Compound & Symmetry & System & Method & Remark & Result & measured \\
\hline
KNaCuAs & No. 11 & cadmium-on-copper substitution, 1 out of 8 & r2SCAN+SOC & doubtful: it includes the strain energy of another functional's geometry & substitution energy 0.75 eV & - \\
ordered GaP₀.₅As₀.₅ & No. 26 & neutral arsenic vacancy (site 1 of 2), supercell of 32 atoms & r²SCAN & doubtful & cell spin magnetic moment 0.333 μ_B; maximum spin magnetic moment on a single atom 0.043 μ_B & - \\
K₂InBiBr₆ & No. 146 & antimony-on-bismuth substitution, 1 out of 4 & LDA & - & computed width of the largest electronic gap close to EF 1.683 eV; computed gap between the highest occupied and lowest unoccupied levels 1.683 eV & - \\
In₂Ga₄Te₅Se & - & neutral gallium antisite on the indium site (next to 1 Ga, 2 Se and 1 Te) in a sheet, supercell of 36 atoms & HSE06 & doubtful & valence band maximum below the vacuum level 5.58 eV & - \\
GaAl3BAs5 & Imm2 & - & rMS-RPBEl & doubtful: it includes the strain energy of another functional's geometry & formation energy per atom -0.27 eV per atom & - \\
In₃SeF₇ & - & freestanding sheet & HISS & - & computed width of the largest electronic gap close to EF 4.883 eV; computed gap between the highest occupied and lowest unoccupied levels 4.883 eV & - \\
MgCd₂HgS₄ & No. 6 & bismuth-on-magnesium substitution, 1 out of 4 & r²SCAN & - & a-axis length 6.788 angstrom; lattice constant b 4.234 angstrom; unit-cell parameter c 7.131 angstrom; average bond length at the dopant site (4 nearest neighbors) 2.715 angstrom; change in cell volume per atom 3.119 % & - \\
ordered Sn₀.₂Si₀.₈C & No. 156 & antimony-on-silicon substitution (site 1 of 4), 1 out of 16 & LDA & doubtful: it includes the strain energy of another functional's geometry & substitution energy 3.95 eV & - \\
Ti₂Nb₂In & No. 12 & - & PET-OMAD-S (machine-learned potential) & - & lowest q = 0 optical phonon frequency ν_opt (minus sign if imaginary) 34.78 1/cm & - \\
Co₆SiGe₂ & No. 189 & aluminum-on-germanium substitution, 1 out of 6 & r²SCAN & - & DOS near EF (about ±0.4 eV) 0.806 states/eV per atom; spin polarization near the Fermi level -67.05 %; maximum spin magnetic moment on a single atom 1.428 μ_B & - \\
Ru₃CoNiAl₅ & No. 99 & (110)-oriented surface, 4.2 Å thick & LDA & doubtful & E_vac − EF 4.78 eV & - \\
rhombohedral WS₂ & - & freestanding sheet, 4-layer-thick film & TASK & doubtful & valence band maximum below the vacuum level 5.27 eV & WS2 (R3m): ionisation energy = 5.74 eV (film, 1 layer) \\
ZrPdAs & No. 194 & yttrium-on-zirconium substitution (site 1 of 2), 1 out of 16 & MS-B86bl & doubtful: it includes the strain energy of another functional's geometry & substitution energy -0.99 eV & - \\
Fe₃Co₂Pd & No. 123 & - & optB88-vdW & - & DOS near EF (about ±0.2 eV) 0.808 states/eV per atom; spin polarization near the Fermi level -66.34 %; maximum spin magnetic moment on a single atom 2.853 μ_B & - \\
ordered FeGe₀.₅Si₀.₅ & No. 123 & (110)-oriented surface, 3.9 Å thick & PBEsol+SOC & - & E_vac − EF 4.76 eV & - \\
Cs₃KAu₂P₂ & No. 6 & neutral phosphorus vacancy (site 1 of 2), 32-atom host supercell, chemical potentials taken from the elemental phases & SevenNet-l3i5 (machine-learned potential) & - & E_f 1.65 eV & - \\